Calculated properties

We ran rVV10 on C12H18Cd2Cl4N6Se2 (P-1) (remark: without LO-TO splitting) and found that its maximum zone-center phonon frequency (no LO-TO splitting) is 3331 cm-1.
We ran vdW-DF on AuAg<sub>2</sub>S<sub>2</sub> (I4/mmm) and found that its near-Fermi-level density of states (DOS, window half-width ≈ 0.2 eV) is 0.252 states/eV per atom.
When Nb<sub>4</sub>VC<sub>3</sub> (P6<sub>3</sub>/mmc) is calculated with MACE-MPA-0 (machine-learned potential), the frequency of the lowest Γ-point optical mode (negative values denote imaginary frequencies) is 28.28 cm-1.
When Ti<sub>6</sub>O (P-31c) (under biaxial strain of -1% in the (0001) plane) is calculated with r²SCAN, the near-Fermi-level density of states (DOS, window half-width ≈ 0.4 eV) is 0.730 states/eV per atom, the E<sub>strained</sub> − E<sub>unstrained</sub> is 3.129 meV/atom and the average in-plane normal stress (+ tensile, − compressive) is -3.119 GPa.
We ran r²SCAN on Cs<sub>2</sub>AgCoCl<sub>6</sub> (P-3m1) and found that its shear modulus (VRH average) is 5.63 GPa, its E<sub>Hill</sub> is 14.42 GPa, its elastic constant C<sub>11</sub> is 27.37 GPa, its elastic constant C<sub>12</sub> is 7.66 GPa and its elastic constant C<sub>13</sub> is -0.08 GPa.
We ran HSE on Ag<sub>7</sub>Zr<sub>6</sub>F<sub>31</sub> (R-3) (+1% axial strain in the [11-20] direction) and found that its atomic volume is 12.8 A^3/atom. In experiments on unstrained Ag7Zr6F31 (R-3), the volume is 12.61 Å³/atom (diffraction).
When L12 TiAl<sub>3</sub> is calculated with r²SCAN, the near-Fermi-level density of states (DOS, window half-width ≈ 0.2 eV) is 0.550 states/eV per atom and the average band velocity magnitude at E<sub>F</sub> is 5.427 10⁵ m/s.
When Fe<sub>2</sub>Sn (P-3m1) is calculated with PET-OMat-S (machine-learned potential), the atomic volume is 14.4 A^3/atom. In the lab, Fe2Sn (P63/mmc) shows a volume of 13.45 Å³/atom (diffraction).